Q: What does DFT (r2SCAN) give for Ta2GaC MAX phase (space group P63/mmc) (+1.2% uniaxial strain along [1-100])?
A: The cell volume per atom is 14 Å³ per atom.

Q: What does PET-MAD-S 1.6 (machine-learned potential) give for Ti2CSi MAX phase (+1% equibiaxial strain in (0001))?
A: The cell volume per atom is 13 Å³ per atom.

Q: What does PET-OMat-S (machine-learned potential) give for LaYCuZn (space group F-43m, #216)?
A: The cell volume per atom is 24 Å³ per atom.

Q: What does DFT (PBEsol) give for TiTaMnNi (space group F-43m) (-0.5% biaxial strain in the (001) plane)?
A: The cell volume per atom is 13 Å³ per atom.

Q: What does DFT (LDA) give for YZn2AlGa (space group F222, #22)?
A: The cell volume per atom is 17 Å³ per atom.

Task: estimate the DFT (LDA) result for Sn2TiSe6 (space group R-3, #148) (remark: doubtful: it relaxed to a cell whose proportions differ from the given one's by over 8%).
Answer: cell volume per atom 23 Å³ per atom

Task: estimate the SevenNet-0 (machine-learned potential) result for ilmenite cadmium metastannate.
Answer: cell volume per atom 14 Å³ per atom

Q: What does hybrid DFT (HSE06) give for beta-magnesium silver antimonide?
A: The cell volume per atom is 22 Å³ per atom.
In experiments on MgAgSb (I-4c2), the volume is 22.27 Å³/atom (diffraction).

Q: What does DFT (r2SCAN) give for GaIn6Sb2As5 (space group R3m, #160)?
A: The cell volume per atom is 30 Å³ per atom.

Q: What does DFT (PBEsol) give for GaP (gallium(III) phosphide) (space group I4/m, #87) (1 GPa)?
A: The cell volume per atom is 18 Å³ per atom.
Measurements on GaP (F-43m) at ambient pressure find a volume of 20.24 Å³/atom (diffraction).

Q: What does PET-OMAD-S (machine-learned potential) give for Be2Si2Bi3Sb (space group C2, #5)?
A: The cell volume per atom is 26 Å³ per atom.

Q: What does PET-OMat-S (machine-learned potential) give for MgO2 (space group Pa-3) (-2% biaxial strain in the (001) plane)?
A: The cell volume per atom is 10 Å³ per atom.

Q: What does DFT (PBEsol) give for MoMnIrNi (space group Pmmm, #47) (remark: doubtful)?
A: The cell volume per atom is 13 Å³ per atom.

Q: What does DFT (r2SCAN) give for rhombohedral perovskite lanthanum gallium oxide (-3% uniaxial deformation along [0001])?
A: The cell volume per atom is 12 Å³ per atom.
When unstrained LaGaO3 (R-3c) is measured, the volume is 11.91 Å³/atom (diffraction).

Task: estimate the hybrid DFT (HSE06) result for In2Al2NP3 (space group Amm2, #38) (-1.5% equibiaxial strain in (001)).
Answer: cell volume per atom 20 Å³ per atom

Task: estimate the DFT (LDA) result for BaMgAuGa2 (space group Imm2).
Answer: cell volume per atom 22 Å³ per atom

Task: estimate the DFT (PBEsol) result for SrCa2PbTe3Se (space group Pm).
Answer: cell volume per atom 32 Å³ per atom

Q: What does DFT (PBEsol) give for LiTaRuSi (space group F-43m)?
A: The cell volume per atom is 13 Å³ per atom.

Task: estimate the DFT (LDA) result for Al3P2As (space group C222).
Answer: cell volume per atom 21 Å³ per atom

Q: What does DFT (r2SCAN) give for SiCN2 (space group Pmn21, #31)?
A: The cell volume per atom is 9 Å³ per atom.

Task: estimate the LDA+U result for AuCuGa2O4 (space group P-6m2) (at 8 GPa).
Answer: cell volume per atom 11 Å³ per atom

Q: What does PET-MAD-S 1.6 (machine-learned potential) give for Sc3Rh2Pt (space group P4/mmm)?
A: The cell volume per atom is 17 Å³ per atom.

Q: What does MACE-MPA-0 (machine-learned potential) give for LiCu6Ge (space group P-6m2, #187)?
A: The cell volume per atom is 12 Å³ per atom.

Task: estimate the DFT (PBEsol) result for Ga4NAs2Sb (space group I-42m, #121).
Answer: cell volume per atom 20 Å³ per atom